With DFT-HSE06, we obtain for the lithium oxide LiO [C2/m] (pressurized to 3 GPa) a calculated band gap of 5.04 eV. Experimentally, LiO (P63/mmc) at ambient pressure has an optical gap of 3.0 eV (powder, 295 K, UV/Vis diffuse reflectance).
Calculations on InGaAl2N4 [P-42m] (-1% biaxial strain in the (001) plane) with vdW-DF yield a calculated band gap of 1.87 eV.
With OFR2, we obtain for HfPt intermetallic [P4/nmm] a calculated band gap of 0.00 eV.
With TASK, we obtain for CaMgSi [F-43m] a calculated band gap of 1.24 eV. Experimentally, CaMgSi (Pnma) has a band gap of 0.26 eV (photoemission).
Calculations on GaAl5SbAs5 [P3m1] (-4.5% (0001) biaxial strain, out-of-plane dimension fixed) with evGW0@r2SCAN yield a calculated band gap of 0.99 eV.
With DFT-HSE06, we obtain for ordered W0.5Mo0.5Pt2 [P4/mmm] (+2.4% [001] uniaxial strain) a calculated band gap of 0.00 eV.
With PBEsol+DMFT, we obtain for the iron cobalt palladium phosphide FeCoPd2P2 [P-4m2] a calculated band gap of 0.00 eV.
With PBE0, we obtain for Hg3Zn2Se2Te3 [R3m] a calculated band gap of 0.59 eV.
With DFT-PBEsol, we obtain for Mg2RhIn3 intermetallic [R-3m] a calculated band gap of 0.00 eV.
Calculations on the calcium indium titanium oxide CaIn2TiO6 [R3] (pressurized to 3 GPa) with DD-r2SCANH yield a calculated band gap of 5.31 eV.
Calculations on Sb2SnSe5 [P1] with evGW@r2SCAN yield a calculated band gap of 2.61 eV.
With DFT-HSE06, we obtain for CdInPTe [R3m] a calculated band gap of 0.56 eV.